Simulation summary

## TaCo$_2$Ni (R-3m, #166)
MACE-MPA-0 (machine-learned potential) results
K$_0$: 252 GPa

## Pd$_4$Au$_7$ (P-1, #2)
SevenNet-l3i5 (machine-learned potential) results
K$_0$: 144 GPa

## Y$_3$ZnGa$_2$ (P4/mmm, #123)
SevenNet-l3i5 (machine-learned potential) results
K$_0$: 64 GPa

## YScO3 (Pmn21)
HSE06 results
K$_0$: 155 GPa

## ordered MoSSe$_{0.5}$Te$_{0.5}$ (C2/m, #12)
MACE-MPA-0+D3(BJ) (machine-learned potential) results
K$_0$: 55 GPa

## RuPt$_4$Pd (P4/mmm, #123)
PET-OMat-S (machine-learned potential) results
K$_0$: 233 GPa

## L10 AuCu
PBEsol results
K$_0$: 172 GPa
lab value: AuCu (alloy, Fm-3m): bulk modulus = 163 GPa ((C11+2C12)/3 from measured elastic constants)

## Ta$_8$HfVB$_{12}$ (C2/m, #12)
SevenNet-0 (machine-learned potential) results
K$_0$: 273 GPa